Within GGA-PBEsol, Sr₂SnPbO₆ (No. 25) (remark: doubtful) is found to have a density of states N(E) averaged over approximately E_F ± 0.2 eV of 0.018 states/eV per atom. tetranickel nitride (No. 221) was studied in GGA-PBEsol, where its cell volume per atom equals 9.9 Å³/atom. Within PET-MAD-S 1.6+D3(BJ) (machine-learned potential), Hf₃Si₃N₈ (No. 166) is found to have a cell volume per atom of 10.6 Å³/atom. Within PBE+U, Ca2VGe2O8 (P4bm) is found to have a largest atomic spin magnetic moment of 1.040 μB. Within GGA-PBE, Y₅Co₂Sb (No. 140) is found to have a formation energy of -0.43 eV atom⁻¹. Within SCAN, Hf₂ZrVO₈ (No. 65) (-3.6% biaxial strain in the (001) plane, other dimensions held) is found to have a net magnetic moment μ of 0.08 μB per atom. As measured, unstrained V3Ga (Pm-3n) has a band gap of 0 eV (a metal, no gap). A15 vanadium-gallium (+1.8% shear strain between [001] and [110]) was studied in GGA-PBE, where its computed energy gap equals 0.00 eV. When CdTe (wurtzite, P63mc) is measured, the band gap is 1.53 eV (nanostructure, micro-photoluminescence). wurtzite cadmium telluride (No. 186) was studied in GGA-PBEsol, where its computed lowest direct bandgap equals 0.715 eV.